DFT results

formula & space group & experiment & method & remark & result \\
\hline
LiNi2FeO4 & I4/mmm & - & r²SCAN+U & - & largest site-resolved magnetic moment 3.95 μ_B; μ0M 0.00 T; energy of the lowest non-ferromagnetic order relative to the ferromagnetic state -128 meV per magnetic atom \\
Ti2WCo9 & R3m & - & r²SCAN & - & largest site-resolved magnetic moment 1.41 μ_B; μ0M 0.60 T; magnitude of the spin polarisation of the Fermi-level density of states 53 % \\
Ca₂CoMnO₆ & No. 148 & - & r²SCANh & - & largest site-resolved magnetic moment 2.52 μ_B; μ0M 0.00 T; energy of the lowest non-ferromagnetic order relative to the ferromagnetic state -6 meV per magnetic atom \\
CeCoIrSi₂ & No. 119 & - & r²SCAN & - & largest site-resolved magnetic moment 0.96 μ_B; μ0M 0.01 T; magnitude of the spin polarisation of the Fermi-level density of states 61 % \\
Cr2NbN3 & P-6m2 & - & r²SCAN & - & largest site-resolved magnetic moment 2.26 μ_B; μ0M 0.00 T; energy of the lowest non-ferromagnetic order relative to the ferromagnetic state -238 meV per magnetic atom \\
Al₉Ir₃Pa₂ & No. 63 & - & PBEsol & - & largest site-resolved magnetic moment 0.66 μ_B; μ0M 0.09 T; magnitude of the spin polarisation of the Fermi-level density of states 78 %; energy of the lowest non-ferromagnetic order relative to the ferromagnetic state 12 meV per magnetic atom \\
BrCaN & No. 12 & - & r²SCAN+rVV10 & - & largest site-resolved magnetic moment 0.27 μ_B; μ0M 0.00 T; energy of the lowest non-ferromagnetic order relative to the ferromagnetic state -87 meV per magnetic atom \\
Co₂MnO₆ & No. 12 & - & r²SCAN & - & largest site-resolved magnetic moment 2.36 μ_B; μ0M 0.00 T; magnitude of the spin polarisation of the Fermi-level density of states 0.0 %; energy of the lowest non-ferromagnetic order relative to the ferromagnetic state -6 meV per magnetic atom \\
NiPS & P213 & - & r²SCAN & the magnetic order is undecided & largest site-resolved magnetic moment 0.45 μ_B; μ0M 0.15 T; magnitude of the spin polarisation of the Fermi-level density of states 45 %; energy of the lowest non-ferromagnetic order relative to the ferromagnetic state 1 meV per magnetic atom \\
Mg₂MnNSb & No. 123 & - & r²SCAN & - & largest site-resolved magnetic moment 3.77 μ_B; μ0M 0.00 T; energy of the lowest non-ferromagnetic order relative to the ferromagnetic state -152.6 meV per magnetic atom \\
CuIrLi₂ & No. 47 & - & r²SCAN & the magnetic order is undecided & largest site-resolved magnetic moment 0.25 μ_B; μ0M 0.06 T; magnitude of the spin polarisation of the Fermi-level density of states 7 %; energy of the lowest non-ferromagnetic order relative to the ferromagnetic state 0.0 meV per magnetic atom \\
GaH₃Mn & No. 221 & - & r²SCAN & - & largest site-resolved magnetic moment 3.15 μ_B; μ0M 0.95 T; magnitude of the spin polarisation of the Fermi-level density of states 30 %; energy of the lowest non-ferromagnetic order relative to the ferromagnetic state 110 meV per magnetic atom \\
ClCrTe & No. 109 & - & r²SCAN+rVV10 & the magnetic order is undecided & largest site-resolved magnetic moment 3.09 μ_B; μ0M 0.47 T; energy of the lowest non-ferromagnetic order relative to the ferromagnetic state 0.0 meV per magnetic atom \\
Al₂MoNb₅Zr₄ & No. 38 & - & r²SCAN & the magnetic order is undecided & largest site-resolved magnetic moment 0.08 μ_B; μ0M 0.03 T; magnitude of the spin polarisation of the Fermi-level density of states 2 %; energy of the lowest non-ferromagnetic order relative to the ferromagnetic state 0.0 meV per magnetic atom \\
BLu₂ & No. 164 & - & r²SCAN & - & largest site-resolved magnetic moment 0.06 μ_B; μ0M 0.00 T; magnitude of the spin polarisation of the Fermi-level density of states 0.0 %; energy of the lowest non-ferromagnetic order relative to the ferromagnetic state -10 meV per magnetic atom \\
I₆MnPt & No. 149 & - & r²SCAN+U & - & largest site-resolved magnetic moment 4.60 μ_B; μ0M 0.00 T; energy of the lowest non-ferromagnetic order relative to the ferromagnetic state -0.6 meV per magnetic atom \\
Ca₂F₂MnSb₂Zn & No. 160 & - & r²SCAN & - & largest site-resolved magnetic moment 4.12 μ_B; μ0M 0.00 T; energy of the lowest non-ferromagnetic order relative to the ferromagnetic state -141 meV per magnetic atom \\
NbRu₃Y₂ & No. 166 & - & r²SCAN & the magnetic order is undecided & largest site-resolved magnetic moment 0.35 μ_B; μ0M 0.08 T; magnitude of the spin polarisation of the Fermi-level density of states 9 %; energy of the lowest non-ferromagnetic order relative to the ferromagnetic state 0.0 meV per magnetic atom \\
FeP₂Th & No. 129 & - & r²SCAN & - & largest site-resolved magnetic moment 1.26 μ_B; μ0M 0.00 T; magnitude of the spin polarisation of the Fermi-level density of states 0.0 %; energy of the lowest non-ferromagnetic order relative to the ferromagnetic state -22 meV per magnetic atom \\
LiMnP & No. 129 & - & r²SCAN+rVV10 & - & largest site-resolved magnetic moment 3.80 μ_B; μ0M 0.00 T; energy of the lowest non-ferromagnetic order relative to the ferromagnetic state -540 meV per magnetic atom \\
Sc2FeH2 & I4/mmm & - & r²SCAN & - & largest site-resolved magnetic moment 2.73 μ_B; μ0M 0.00 T; magnitude of the spin polarisation of the Fermi-level density of states 0.0 %; energy of the lowest non-ferromagnetic order relative to the ferromagnetic state -30 meV per magnetic atom \\
Mn3GaC & Pm-3m & ordered moment = 1.54 μB (powder, for Mn, 150 K, neutron diffraction), saturation moment per atom = 0.852 μB (cubic perovskite, ferromagnetic cubic phase) & r²SCAN & - & largest site-resolved magnetic moment 3.07 μ_B; μ0M 0.00 T; magnitude of the spin polarisation of the Fermi-level density of states 0.0 %; energy of the lowest non-ferromagnetic order relative to the ferromagnetic state -16 meV per magnetic atom \\
F₆K₂LiV & No. 225 & - & r²SCAN+U & the magnetic order is undecided & largest site-resolved magnetic moment 1.54 μ_B; μ0M 0.18 T; energy of the lowest non-ferromagnetic order relative to the ferromagnetic state 0.0 meV per magnetic atom \\
MnRuAs & Pnma & MnRuAs (Fe2P type, P-62m): saturation moment per atom = 1.3 μB & r²SCAN & - & largest site-resolved magnetic moment 3.96 μ_B; μ0M 0.00 T; magnitude of the spin polarisation of the Fermi-level density of states 0.0 %; energy of the lowest non-ferromagnetic order relative to the ferromagnetic state -19 meV per magnetic atom \\
Cu₂IrPt₄Rh₂ & No. 107 & - & PBEsol & the magnetic order is undecided & largest site-resolved magnetic moment 0.38 μ_B; μ0M 0.00 T; magnitude of the spin polarisation of the Fermi-level density of states 0.0 %; energy of the lowest non-ferromagnetic order relative to the ferromagnetic state -1 meV per magnetic atom \\
ZrTi3Hg5 & I4mm & - & r²SCAN+rVV10 & the magnetic order is undecided & largest site-resolved magnetic moment 1.01 μ_B; μ0M 0.00 T; magnitude of the spin polarisation of the Fermi-level density of states 0.0 %; energy of the lowest non-ferromagnetic order relative to the ferromagnetic state -6 meV per magnetic atom \\
Fe₂Sc & No. 227 & Fe2Sc (P63/mmc): net moment = 0.967 μB/atom (at 4.2 K, by magnetometry) & r²SCAN & - & largest site-resolved magnetic moment 2.46 μ_B; μ0M 0.89 T; magnitude of the spin polarisation of the Fermi-level density of states 30 %; energy of the lowest non-ferromagnetic order relative to the ferromagnetic state 100 meV per magnetic atom \\
Br₆MnSr & No. 148 & - & r²SCAN+U+rVV10 & - & largest site-resolved magnetic moment 3.61 μ_B; μ0M 0.15 T; energy of the lowest non-ferromagnetic order relative to the ferromagnetic state 6 meV per magnetic atom \\
Ti2In5 & P4/mbm & - & r²SCAN & - & largest site-resolved magnetic moment 0.81 μ_B; μ0M 0.00 T; magnitude of the spin polarisation of the Fermi-level density of states 0.0 %; energy of the lowest non-ferromagnetic order relative to the ferromagnetic state -14 meV per magnetic atom \\
ZnFeInO4 & R3m & - & r²SCAN & - & largest site-resolved magnetic moment 3.67 μ_B; μ0M 0.00 T; energy of the lowest non-ferromagnetic order relative to the ferromagnetic state -281 meV per magnetic atom \\
BaNiF5 & C2/m & - & r²SCAN+U & - & largest site-resolved magnetic moment 0.91 μ_B; μ0M 0.00 T; energy of the lowest non-ferromagnetic order relative to the ferromagnetic state -61 meV per magnetic atom \\
Ga₁₂PdU₄ & No. 229 & - & r²SCAN & - & largest site-resolved magnetic moment 2.32 μ_B; μ0M 0.00 T; magnitude of the spin polarisation of the Fermi-level density of states 0.0 %; energy of the lowest non-ferromagnetic order relative to the ferromagnetic state -58 meV per magnetic atom \\